When TiPbO2Se [P4/mmm] is calculated with MACE-MPA-0+D3(BJ) (machine-learned potential), the volume per atom is 16.2 Å³ per atom. We ran DFT-PBE on InGa3O6 [Cm] (under 2.5 GPa) and found that its volume per atom is 11.7 Å³ per atom. We ran DFT (LDA) on indium(III) nitride [F-43m] (+1% uniaxial strain parallel to [111]) and found that its volume per atom is 15.4 Å³ per atom. In experiments on unstrained InN (P63mc), the volume is 15.39 Å³/atom (diffraction). We ran DFT-r2SCAN on CuAu-ordered InGaSb2 [P-4m2] and found that its volume per atom is 32.0 Å³ per atom. We ran DFT-PBEsol on Zr2PbO3 [P-6m2] (at 3 GPa) and found that its volume per atom is 13.8 Å³ per atom. When tetragonal germania (+0.75% uniaxial strain parallel to [001]) is calculated with DFT-PBEsol, the volume per atom is 9.4 Å³ per atom. In experiments on unstrained GeO2 (P42/mnm), the volume is 9.26 Å³/atom (diffraction). We ran DFT (LDA) on TaCrAl10 [P312] and found that its volume per atom is 14.8 Å³ per atom. When Ni2Co2FeAl3 [I4mm] (-0.8% uniaxial strain parallel to [100]) is calculated with DFT-PBEsol, the volume per atom is 11.4 Å³ per atom. We ran PET-OMat-S (machine-learned potential) on VTiSi2 [Pmmm] and found that its volume per atom is 13.8 Å³ per atom. We ran rigid-ion Morse (force field) on TiZr2GeO8 [Cm] (-3.6% (010) biaxial strain) (remark: doubtful: it relaxed to a cell whose proportions differ from the given one's by over 8%) and found that its volume per atom is 12.1 Å³ per atom. When TiSi3O8 [I-42d] (I-4 site ordering) is calculated with DFT-PBEsol, the volume per atom is 18.6 Å³ per atom. We ran DFT-PBEsol on rutile titania (+0.75% (001) biaxial strain) and found that its volume per atom is 10.4 Å³ per atom. Experiment gives unstrained TiO2 (P42/mnm) a volume of 10.41 Å³/atom (diffraction). We ran MEAM (force field) on aluminum [Fm-3m] (under 3 GPa) and found that its volume per atom is 16.0 Å³ per atom. Experiment gives Al (Fm-3m) at ambient pressure a volume of 16.41 Å³/atom (diffraction). When ZrSnVSe6 [P3m1] is calculated with rev-vdW-DF2, the volume per atom is 23.8 Å³ per atom. When BaSrTi2O6 [P4/mmm] is calculated with PET-OMat-S (machine-learned potential), the volume per atom is 12.7 Å³ per atom. We ran MACE-MPA-0 (machine-learned potential) on HgZnS2 [P3m1] and found that its volume per atom is 23.4 Å³ per atom. When NbVLi2O6 [R3] is calculated with DFT-PBE, the volume per atom is 10.3 Å³ per atom. When PbSi5C6 [Cm] is calculated with PET-OMAD-S+D3(BJ) (machine-learned potential), the volume per atom is 11.3 Å³ per atom. We ran rigid-ion Morse (force field) on Ge2SnSiO8 [Pm] (+1% (001) biaxial strain) and found that its volume per atom is 9.8 Å³ per atom. We ran revPBE+D3(BJ) on In2GaAlO6 [P-6m2] and found that its volume per atom is 11.5 Å³ per atom. When B2NP [P-6m2] (under 4.5 GPa) is calculated with r2SCAN+rVV10, the volume per atom is 11.8 Å³ per atom. When Co3Y [R-3m] is calculated with PET-OMat-S (machine-learned potential), the volume per atom is 14.3 Å³ per atom. Measurements on it find a volume of 14.79 Å³/atom (diffraction). When InNi2Sb [Pmn21] (-1.5% uniaxial strain parallel to [001]) is calculated with DFT (LDA), the volume per atom is 15.6 Å³ per atom. When phenacite-type germanium(IV) nitride (input structure in space group P63/m) is calculated with DFT-PBEsol, the volume per atom is 12.6 Å³ per atom. We ran DFT-PBEsol on WGeSi [Cm] (+2% uniaxial strain parallel to [010]) and found that its volume per atom is 14.4 Å³ per atom. When Ga4InAlAs6 [Cm] (+3.6% (001) biaxial strain) is calculated with MACE-MPA-0 (machine-learned potential), the volume per atom is 25.9 Å³ per atom. When alpha-Si3N4 [P31c] is calculated with DFT (LDA), the volume per atom is 10.4 Å³ per atom. Experimentally, Si3N4 (P31c) has a volume of 10.49 Å³/atom (diffraction). We ran rVV10 on 6H-silicon carbide [P63mc] (relaxed from P63mc polymorph 2) and found that its volume per atom is 10.6 Å³ per atom. When it is measured, the volume is 10.36 Å³/atom (6-layer polytype, diffraction). When trigonal tellurium [P3121] (-1% (0001) biaxial strain) is calculated with r2SCAN+D4, the volume per atom is 34.1 Å³ per atom. In the lab, unstrained Te (P3221) shows a volume of 33.77 Å³/atom (diffraction). We ran PET-MAD-S 1.6 (machine-learned potential) on TiTaC2 [P-6m2] and found that its volume per atom is 11.6 Å³ per atom. When Ti3ZrSi8 [Pmm2] is calculated with DFT-PBEsol, the volume per atom is 14.5 Å³ per atom. We ran PET-MAD-S 1.6 (machine-learned potential) on MoZrCN [P-3m1] (+1.5% (0001) biaxial strain) and found that its volume per atom is 12.0 Å³ per atom.